First-principles data

Calculations on Y3TaPd12 (P4/mmm) with r²SCAN yield a density of 10.75 g/cm3, an energy relative to competing phases of 0 meV atom⁻¹, a cohesive energy per atom of 5.13 eV atom⁻¹ and an electronic DOS g(EF) of 0.18 per eV per atom.
With r2SCAN+U, we obtain for hexagonal V₄Rb₃CsF₁₂ (P6₃/mmc) a ΔEf of -3.1 eV atom⁻¹.
Calculations on hexagonal Lu₅Ge₃ (P6₃/mcm) with r²SCAN yield an elastic shear modulus of 65 GPa and a Young's modulus E of 155 GPa.
Calculations on monoclinic bismuth(III) selenide (Bi₂Se₃) (P2₁/m) with r2SCAN+rVV10 yield a bulk modulus of 27 GPa. In the lab, Bi2Se3 (rhombohedral tetradymite, R-3m) shows a bulk modulus of 53 GPa (300 K, high-pressure powder XRD).
Calculations on rhombohedral Al₁₆Gd₁₂Si₃O₄₈ (R3) (ion: Cu, by: interstitial, directions: 1) with a learned potential (on structures that it relaxed and DFT didn't) yield a lowest barrier to long-range interstitial Cu migration from a machine-learned interatomic potential of 4.44 eV.
With r²SCAN, we obtain for Na2BaNiAl20TiO35 (P-1) a density of 3.70 g/cm3, an energy relative to competing phases of 39 meV atom⁻¹ and a cohesive energy per atom of 6.22 eV atom⁻¹.
Calculations on triclinic AlGa₃Sm₄Sr₄O₁₆ (P1) with r²SCAN yield an electron effective mass for density of states calculations of 0.44 m_0, a DOS effective mass md* for holes of 6.65 m_0, an average effective mass of holes with the r²SCAN functional of 4.64 m_0, a closest approach in energy of the next band to the lowest conduction band in the vicinity of the CBM of 0.58 eV, a m*e along the lightest axis of 0.42 m_0 and a maximum directional electron effective mass of 0.49 m_0.
Calculations on orthorhombic Nd₇B₈C₈TeSeS₃ (Aea2) with r2SCAN+rVV10 yield a ΔEf of -1.0 eV atom⁻¹.